We ran r2SCAN meta-GGA on La4O5Te [I-4m2, No. 119] and found that its calculated Eg is 1.6 eV.
When TlGa3(BO3)4 [R-3c, No. 167] is calculated with HSE06 hybrid DFT, the calculated Eg is 4.6 eV.
When TiSnMoO7 [P21/c, No. 14] is calculated with HSE06 hybrid DFT, the calculated Eg is 2.9 eV.
When In2AlAs3 [Cmc21] is calculated with DD-RSH-CAM with spin-orbit coupling, the calculated Eg is 1.2 eV.
We ran SCAN on Pb2GeO6 [Pbcn, No. 60] and found that its calculated Eg is 0.0 eV.
We ran HSE06 hybrid DFT on Ba3Ir2O9 [P63/mmc] and found that its calculated Eg is 2.0 eV.
When Bi8Al2CrSi9O36 [Pm, No. 6] is calculated with G0W0 with spin-orbit coupling, the calculated Eg is 4.0 eV.
When Ni3Ge2 [P63/m, No. 176] is calculated with r2SCAN meta-GGA, the calculated Eg is 0.0 eV.
When LuPd [Cmcm, No. 63] is calculated with r²SCAN+rVV10, the calculated Eg is 0.0 eV.
We ran r2SCAN meta-GGA on Ca2MgIrO6 [P21/c] and found that its calculated Eg is 0.5 eV.
We ran HSEsol on In5As2PSe3 [Pmm2] and found that its calculated Eg is 0.9 eV.
We ran HSE06 hybrid DFT on NaGaGeO4 [I-4] and found that its calculated Eg is 5.3 eV.
When Fe5Al2Ge [P4/nmm, No. 129] is calculated with r2SCAN meta-GGA, the calculated Eg is 0.0 eV.
When MoZn4In7Sn4Sb15Br [P1, No. 1] is calculated with HSE06 hybrid DFT, the calculated Eg is 0.3 eV.
We ran r2SCAN meta-GGA on AlHf3N5 [P-31m, No. 162] and found that its calculated Eg is 0.6 eV.
When ordered ZnSn0.5Si0.5N2 [Pc, No. 7] is calculated with r2SCAN meta-GGA, the calculated Eg is 2.0 eV.
We ran HSE06 hybrid DFT on Li2CuGaAl2Ge6N12 [Pc, No. 7] and found that its calculated Eg is 2.7 eV.
When AgIr(SO4)2 [C2/m, No. 12] is calculated with HSE06 hybrid DFT, the calculated Eg is 3.6 eV.
When AgGaOS [P21/c, No. 14] is calculated with HSE06 hybrid DFT, the calculated Eg is 1.8 eV.
We ran HSE06 hybrid DFT on LiInF4 [Pbcn, No. 60] and found that its calculated Eg is 6.7 eV.
When LiCu5As2S8 [Pm, No. 6] is calculated with HSE06 hybrid DFT, the calculated Eg is 1.1 eV.
When Sr3Ga3Ge2NbO14 [P321, No. 150] is calculated with DFT (PBEsol), the calculated Eg is 3.4 eV.
In the lab, Sn2S3 (Pnma) shows a band gap of 1.14 eV (powder, optical measurement). We ran HSE06 hybrid DFT on ottemannite Sn2S3 [Pnma, No. 62] and found that its calculated Eg is 1.2 eV.
When GaBH4 [F-43m, No. 216] is calculated with HSE06 hybrid DFT, the calculated Eg is 4.4 eV.